Simulation summary

We ran hybrid DFT (HSE06) on the (010) MgHgZnTe3 surface (space group Cm, No. 8) (4.5 Å film) and found that its calculated smallest direct gap is 2.824 eV.
When MgPbS2 (space group C2/m, No. 12) is calculated with r²SCAN+rVV10, the calculated smallest direct gap is 2.198 eV.
We ran r²SCAN+rVV10 on the (110) Cs2ScAgF6 surface (space group Fm-3m, No. 225) (12.6 Å film) and found that its calculated smallest direct gap is 3.272 eV.
We ran DFT (LDA) on the (10-11) KSnF3 surface (space group R-3, No. 148) (5.3 Å film) and found that its calculated smallest direct gap is 3.965 eV.
When Sr2TeH2 (space group I4/mmm, No. 139) is calculated with hybrid DFT (HSE06), the calculated smallest direct gap is 2.658 eV and the hole mass (harmonic mean over directions) is 0.601 m_e.
We ran HISS+SOC on a 2D sheet of Sr2ZnO2I2 (space group I4/mmm, No. 139) (1 layer) and found that its calculated smallest direct gap is 4.484 eV and its hole mass (harmonic mean over directions) is 0.454 m_e.
We ran HSE06+D3 on a sheet of SnI2O6F2 (space group P21) (2 layers) and found that its calculated smallest direct gap is 4.912 eV. Experiment gives bulk SnI2O6F2 (P21) a band gap of 4.08 eV.
When the (11-20) Al2B3P4As surface (space group R3m, No. 160) (3.5 Å film) is calculated with DFT-PBEsol, the calculated smallest direct gap is 0.919 eV.
When the (100) surface of CdHgZnS3 (space group P21) (6.0 Å film) is calculated with BEEF-vdW, the calculated smallest direct gap is 1.836 eV.
We ran hybrid DFT (HSE06) on the (11-20) KRhSe2 surface (space group R3m, No. 160) (7.7 Å film) and found that its calculated smallest direct gap is 1.252 eV.
When the (100) ordered ZnS0.4Se0.2Te0.4 surface (space group I-4m2, No. 119) (4.0 Å film) is calculated with hybrid DFT (HSE06), the calculated smallest direct gap is 2.632 eV.
We ran DFT-PBEsol on the (010) ordered AlAs0.6Sb0.4 surface (space group Cm, No. 8) (4.2 Å film) and found that its calculated smallest direct gap is 1.736 eV.
We ran DFT-PBEsol on Ba3RhC3N3 (space group P63/m, No. 176) and found that its calculated smallest direct gap is 1.090 eV.
We ran DFT (LDA) on ordered SnS1.5Se0.5 (space group Cm, No. 8) and found that its calculated smallest direct gap is 1.114 eV.
When the (010) surface of Sr2ZrSnO6 (space group P21/c) (5.8 Å film) is calculated with hybrid DFT (HSE06), the calculated smallest direct gap is 4.316 eV.
We ran DFT-PBEsol on the (11-20) RbCdIrCl6 surface (space group P312, No. 149) (13.0 Å film) and found that its calculated smallest direct gap is 0.925 eV.
When the (100) HgGeSe surface (space group Pmn21, No. 31) (11.6 Å film) is calculated with HLE17, the calculated smallest direct gap is 1.189 eV.
We ran DFT (r2SCAN) on the (101) surface of LaTeSe2O (space group P4/nmm) (7.9 Å film) and found that its calculated smallest direct gap is 0.316 eV.
We ran hybrid DFT (HSE06) on the (010) surface of Al2O3 (space group P21/c) (18.0 Å film) and found that its calculated smallest direct gap is 4.908 eV. Experimentally, bulk Al2O3 (R-3c) has a band gap of 9.57 eV (at an unstated temperature, by vacuum ultraviolet spectroscopy).
We ran hybrid DFT (HSE06) on a slab cut parallel to the (110) plane of RaTe (about 13 Å thick, with Sr for the outermost Ra) and found that its calculated smallest direct gap is 2.013 eV.
When the (100) Ga3P2As surface (space group C2/m, No. 12) (11.8 Å film) is calculated with HISS+SOC, the calculated smallest direct gap is 1.647 eV.
When the (11-20) RbLi2BiCl6 surface (space group R-3, No. 148) (9.9 Å film) is calculated with hybrid DFT (HSE06) (remark: doubtful: the cell's symmetry or starting geometry may have kept it from a lower structure), the calculated smallest direct gap is 4.401 eV.
When a 2D sheet of TaMo3ReS10 (space group Cm, No. 8) (1 layer) is calculated with HSE12s, the calculated smallest direct gap is 1.248 eV.
We ran DFT (r2SCAN) on a 2D sheet of SiS (space group Cmc21, No. 36) (1 layer) and found that its calculated smallest direct gap is 0.497 eV.